Computed values

We ran r2SCAN+rVV10 on WNbTe₄ in P6̄m2 (remark: doubtful: it includes the strain energy of another functional's geometry) and found that its formation energy from the elements is -0.29 eV atom⁻¹.
We ran PBE on triclinic WCuO<sub>4</sub> in P-1 and found that its lattice parameter a is 4.853 Å, its length of lattice vector b is 4.940 Å, its c is 6.058 Å, its volumetric mass density is 7.260 g/cm3, its average distance from each atom to its closest neighbor is 1.869 Å and its minimum first-shell coordination distance d<sub>min</sub> of O is 1.794 Å. As measured, WCuO4 (P-1) has a = 4.709, b = 5.845, c = 4.884 Å (triclinic cuproscheelite, powder x-ray diffraction, on the paper's own axes) and a density of 7.5 g/cm³ (298 K).
We ran PBE on body-centered tetragonal ZnO and found that its hole effective mass (harmonic mean over directions) is 0.418 m₀. As measured, ZnO (wurtzite, P63mc) has a hole mass of 0.59 m_e.
When monoclinic SnSrAg<sub>2</sub>S<sub>4</sub> in C2/m is calculated with PET-OMat-S (machine-learned potential), the formation energy from the elements is -0.63 eV atom⁻¹.